Calculated properties

HSE06 predicts that a (001)-oriented monoclinic AlKS2 surface (space group No. 15) (10.1 Å film) has a calculated minimum direct band gap of 4.233 eV.

LDA (VWN) gives a (100)-oriented rutile PbO2 surface (12.5 Å film) a calculated minimum direct band gap of 0.202 eV.

r2SCAN gives the (010) surface of Ga2PSb (space group Cm) (6.1 Å film) a calculated minimum direct band gap of 0.636 eV.

HISS gives a (100)-oriented orthorhombic NbCuK2Se4 surface (space group No. 70) (7.1 Å film) a calculated minimum direct band gap of 0.323 eV.

r2SCAN gives a (010)-oriented monoclinic RbGeF2Cl surface (space group No. 11) (18.0 Å film) a calculated minimum direct band gap of 3.946 eV.

HISS predicts that the (010) surface of HgZn2SSe2 (space group Imm2) (8.1 Å film) has a calculated minimum direct band gap of 2.249 eV.

HSE06 gives monoclinic Al2CaO4 (space group No. 11) a calculated minimum direct band gap of 6.901 eV.

r2SCAN gives monoclinic Hg2MgTe3 (space group No. 9) a calculated minimum direct band gap of 0.643 eV.

HSEsol predicts that the (100) surface of Fr5Br4I (space group Immm) (7.9 Å film) has a calculated minimum direct band gap of 4.063 eV.

HSE06 predicts that orthorhombic Bi2SSe2 (space group No. 62) has a calculated minimum direct band gap of 1.667 eV.

HSE06+D3 predicts that a sheet of Te2As2Se (space group R-3m) (1 layer) has a calculated minimum direct band gap of 1.341 eV.

r2SCAN predicts that the (001) surface of BaMoO4 (space group P21/m) (7.5 Å film) has a calculated minimum direct band gap of 4.661 eV. Experiment gives bulk BaMoO4 (scheelite, I41/a) an optical gap of 4.47 eV (powder, ball-milled 30 min at 850 rpm, crystallite size 27 nm, UV-Vis absorption).

TM gives the (001) surface of Na4SnSe4 (space group P-421c) (14.5 Å film) a calculated minimum direct band gap of 1.812 eV.

HSE06 predicts that rhombohedral B4PAs2Sb (space group No. 160) has a calculated minimum direct band gap of 2.444 eV and a harmonic mean of the directional hole effective masses of 0.274 m_0.

HSE12s gives the (11-20) surface of KCaBiI6 (space group P312) (7.9 Å film) a calculated minimum direct band gap of 3.085 eV.

HISS+SOC predicts that a (110)-oriented cubic BiHgBaNa surface (space group No. 216) (14.1 Å film) has a calculated minimum direct band gap of 0.668 eV.

HSE12s gives a (10-10)-oriented rhombohedral InSbSe2 surface (space group No. 166) (12.0 Å film) a calculated minimum direct band gap of 0.446 eV.

HSE06 gives a 2D sheet of orthorhombic PdGeS3 (space group No. 36) (2 layers) a calculated minimum direct band gap of 2.235 eV.

r2SCAN+D3(BJ)-ATM gives a (110)-oriented orthorhombic Sn2OFBr surface (space group No. 67) (7.7 Å film) a calculated minimum direct band gap of 2.083 eV.

HSE06 gives a (100)-oriented tetragonal SnAg2BeTe4 surface (space group No. 121) (15.1 Å film) a calculated minimum direct band gap of 0.866 eV.

LDA predicts that trigonal HfP2O6F2 (space group No. 164) has a calculated minimum direct band gap of 4.768 eV.

evGW0@PBEsol gives a sheet of ScSCl (space group Pmmn) (1 layer) a calculated minimum direct band gap of 4.854 eV.

LDA gives the (100) surface of Cu2CdSiS4 (space group I-42m) (10.8 Å film) a calculated minimum direct band gap of 1.016 eV. In the lab, bulk Cu2CdSiS4 (Pmn21) shows a band gap of 2.52 eV (powder, UV/Vis/NIR diffuse reflectance).

HSE06+D3 predicts that a 2D sheet of monoclinic AuPS2 (space group No. 6) (2 layers) has a calculated minimum direct band gap of 1.588 eV.

HSE06 predicts that a thin (11-20)-oriented layer of AlGa3PSb3 (about 8 Å thick (on the ordered crystal's own axes), with Bi for the outermost Sb) has a calculated minimum direct band gap of 1.655 eV.

HSE12+SOC predicts that a 2D sheet of monoclinic Mo2WS6 (space group No. 8) (1 layer) has a calculated minimum direct band gap of 2.100 eV and a harmonic mean of the directional hole effective masses of 0.396 m_0.

HSE12s gives a 2D sheet of monoclinic MoWS4 (space group No. 8) (1 layer) a calculated minimum direct band gap of 2.085 eV. As measured, bulk Mo0.5W0.5S2 (alloy, 2H, P63/mmc) has a smallest direct gap of 1.94 eV (80 K, reflectance spectroscopy).

HSEsol gives the (001) surface of orthorhombic CaTiO3 (space group Pnma) (5.3 Å film) a calculated minimum direct band gap of 4.598 eV. Experiment gives bulk CaTiO3 (orthorhombic perovskite, Pnma) a smallest direct gap of 3.5 eV (Gamma-Gamma, approximate).

r2SCAN gives a (100)-oriented monoclinic Cu2CsCl2I surface (space group No. 11) (14.1 Å film) a calculated minimum direct band gap of 2.498 eV.

r2SCAN+rVV10 gives Ga6P5Sb (space group Cm) a calculated minimum direct band gap of 1.028 eV.

HISS predicts that the (11-20) surface of GaAl3P3As (space group P3m1) (7.8 Å film) has a calculated minimum direct band gap of 2.842 eV.

HSE12 predicts that a (100)-oriented orthorhombic ScLuO3 surface (space group No. 62) (8.4 Å film) has a calculated minimum direct band gap of 4.883 eV.